DFT results

| crystal | space group | method | result | lab value |
|---|---|---|---|---|
| La2NiSnO6 | P21/c | DFT (r2SCAN) | volume 12.9 Å³ per atom | - |
| Mg3(BO3)F3 | P63/m | DFT (r2SCAN) | shear modulus 67 GPa; Young's modulus 169 GPa | - |
| rhombohedral Ca3SiO5 | R3m | DFT (r2SCAN) | volume 13.6 Å³ per atom | volume = 13.10 Å³/atom (diffraction) |
| Ba2SrPd | Immm | DFT (r2SCAN) | shear modulus 9 GPa; Young's modulus 21 GPa | - |
| W3NiB3 | Cmcm | DFT (r2SCAN) | density 14.85 g/cm³; energy above competing phases -8 meV/atom; cohesive energy 7.17 eV/atom; states at Fermi level 0.28 per eV per atom | - |
| RhSbAs | P21/c | DFT (r2SCAN) | magnetic moment 0.00 μB per atom | - |
| rock-salt LaS | - | DFT (r2SCAN) | density 5.54 g/cm³; energy above competing phases -130 meV/atom; states at Fermi level 0.58 per eV per atom | density = 5.75 g/cm³ (293 K) |
| Na3Cu4S4 | Pbam | DFT (r2SCAN) | formation energy -0.76 eV per atom | - |
| Mn5Ir (130) surface | Cmmm | DFT (r2SCAN) | surface energy 2.02 J/m² | - |
| Sr2PbO4 (111) surface | Pbam | r2SCAN+rVV10 | ionization energy 4.65 eV | - |
| TiSe | Pnma | DFT (r2SCAN) | calculated band gap 0.00 eV | - |
| ZrSe2S | P21/m | r2SCAN+rVV10 | volume 22.8 Å³ per atom | - |
| ordered Ga0.125Al0.875N | Cm | DD-RSH-CAM with spin-orbit coupling | calculated band gap 6.05 eV | - |
| matlockite-type BaClF | P4/nmm | DFT (r2SCAN) | formation energy -3.64 eV per atom | - |
| CoZn3 | I4/mmm | DFT (r2SCAN) | largest atomic moment 1.28 μB; magnetisation 0.24 T; size of the spin polarisation at Fermi level 53 %; lead of parallel spins over the best other order 10 meV per magnetic atom | - |
| FeCo4Al (11-20) surface | P3m1 | DFT (r2SCAN) | work function 4.87 eV | - |